DFT results

[AMSET (r2SCAN's bands fitted to HSE06's, with spin-orbit coupling)] Bi2SeS2 (#166), temperature: 300, bands: hse06, carriers: electrons, doping: 19: AMSET-calculated electron mobility μe at 300 K = 142 cm²/(V s), AMSET-calculated n-type mobility at 300 K along the axis with the second-highest mobility = 201 cm²/(V s), Fröhlich scattering fraction for electrons in the impurity-free crystal at 300 K = 97 %, inverse electron lifetime due to polar phonons in the impurity-free crystal at 300 K = 56.7 per ps, n-type electrical conductivity from AMSET at a carrier density of 10¹⁹ cm⁻³ and T = 300 K = 371 S/cm, n-type Seebeck coefficient S (10¹⁹ cm⁻³, 300 K, AMSET) = -138 uV/K [experiment: Bi2SeS2 (Pnma): electron mobility = 21.1 cm²/(V s) (polycrystal, 99% dense, 6e+18 carriers per cm³, 295 K, Hall mobility, van der Pauw Hall effect)]
[AMSET (r2SCAN's bands fitted to HSE06's, with spin-orbit coupling)] KGaSbH (#156), temperature: 300, bands: hse06, carriers: electrons, doping: 19: AMSET-calculated electron mobility μe at 300 K = 600 cm²/(V s), AMSET-calculated n-type mobility at 300 K along the axis with the second-highest mobility = 849 cm²/(V s), Fröhlich scattering fraction for electrons in the impurity-free crystal at 300 K = 92 %, inverse electron lifetime due to polar phonons in the impurity-free crystal at 300 K = 27.0 per ps, AMSET carrier mobility at an n-type doping level of 10¹⁹ cm⁻³ and T = 300 K = 495 cm²/(V s), n-type electrical conductivity from AMSET at a carrier density of 10¹⁹ cm⁻³ and T = 300 K = 793 S/cm
[AMSET in r2SCAN] MgNH (#129), temperature: 300, carriers: electrons, doping: 19: AMSET-calculated electron mobility μe at 300 K = 375 cm²/(V s), n-type Seebeck coefficient S (10¹⁹ cm⁻³, 300 K, AMSET) = -150 uV/K, maximum n-type power factor at 300 K (AMSET) = 4.0 μW/(cm K²)
[AMSET in r2SCAN] KLiO (#64), temperature: 300, carriers: electrons, doping: 19: AMSET-calculated electron mobility μe at 300 K = 21 cm²/(V s), n-type Seebeck coefficient S (10¹⁹ cm⁻³, 300 K, AMSET) = -180 uV/K, maximum n-type power factor at 300 K (AMSET) = 2.5 μW/(cm K²)
[AMSET in r2SCAN with spin-orbit coupling] Y3InSb4O16 (P2), temperature: 300, carriers: electrons, doping: 19: AMSET-calculated electron mobility μe at 300 K = 79 cm²/(V s), n-type Seebeck coefficient S (10¹⁹ cm⁻³, 300 K, AMSET) = -146 uV/K
[AMSET in r2SCAN with spin-orbit coupling] KNa2Cu3P2 (#166), temperature: 300, carriers: electrons, doping: 19: AMSET-calculated electron mobility μe at 300 K = 146 cm²/(V s), n-type Seebeck coefficient S (10¹⁹ cm⁻³, 300 K, AMSET) = -298 uV/K, maximum n-type power factor at 300 K (AMSET) = 52.2 μW/(cm K²)
[AMSET (r2SCAN's bands fitted to HSE06's, with spin-orbit coupling)] CaAl2Si2-type BaMg2As2, temperature: 300, bands: hse06, carriers: electrons, doping: 19: AMSET-calculated electron mobility μe at 300 K = 57 cm²/(V s), AMSET-calculated n-type mobility at 300 K along the axis with the second-highest mobility = 77 cm²/(V s), Fröhlich scattering fraction for electrons in the impurity-free crystal at 300 K = 97 %, inverse electron lifetime due to polar phonons in the impurity-free crystal at 300 K = 79.0 per ps, AMSET carrier mobility at an n-type doping level of 10¹⁹ cm⁻³ and T = 300 K = 94 cm²/(V s), n-type electrical conductivity from AMSET at a carrier density of 10¹⁹ cm⁻³ and T = 300 K = 151 S/cm